First-principles data

At the r2SCAN+rVV10 level, triclinic CsPdHBr6 [P-1] shows a mean atomic volume of 30.6 Å3/atom. According to r²SCAN, orthorhombic La3CoSn2 [Pnma] has a mean atomic volume of 30.1 Å3/atom. At the r²SCAN level, tetragonal Co4AgAl5 [P4/mmm] shows a mean atomic volume of 12.3 Å3/atom. According to r2SCAN+rVV10, rhombohedral La3BiS6 [R-3] has a mean atomic volume of 29.4 Å3/atom. According to r²SCAN, trigonal Sr3Ag2Zn2P4 [P-3m1] has a mean atomic volume of 22.3 Å3/atom. According to r²SCAN, cubic PtRh5Se8 [F-43m] has a mean atomic volume of 19.7 Å3/atom. At the r²SCAN level, tetragonal Ti2Pd9Sn [P4/mmm] shows a mean atomic volume of 15.2 Å3/atom. According to r2SCAN+rVV10, triclinic C21H13NOS2 [P-1] has a mean atomic volume of 10.2 Å3/atom. At the r2SCAN+rVV10 level, NdNpO2I2 [P4mm] shows a mean atomic volume of 25.1 Å3/atom. According to r²SCAN, orthorhombic Bi3SbO7 [C222_1] has a mean atomic volume of 14.8 Å3/atom. In the lab, Bi3SbO7 (P-1) shows a volume of 14.88 Å³/atom (diffraction). At the r²SCAN level, tetragonal SrMo2Si2C [P4/mmm] shows a mean atomic volume of 16.6 Å3/atom. According to r²SCAN, monoclinic Fe2Pt [C2/m] has a mean atomic volume of 13.4 Å3/atom. According to r2SCAN+U, triclinic Li5Co2MnO8 [P1] has a mean atomic volume of 8.0 Å3/atom. According to r2SCAN+rVV10, monoclinic Li2AgYBr6 [C2] has a mean atomic volume of 26.5 Å3/atom. According to r²SCAN, triclinic NaCu(IO3)3 [P-1] has a mean atomic volume of 14.9 Å3/atom. At the r2SCAN+U level, CaLaAgFeO6 [P1] shows a mean atomic volume of 12.5 Å3/atom.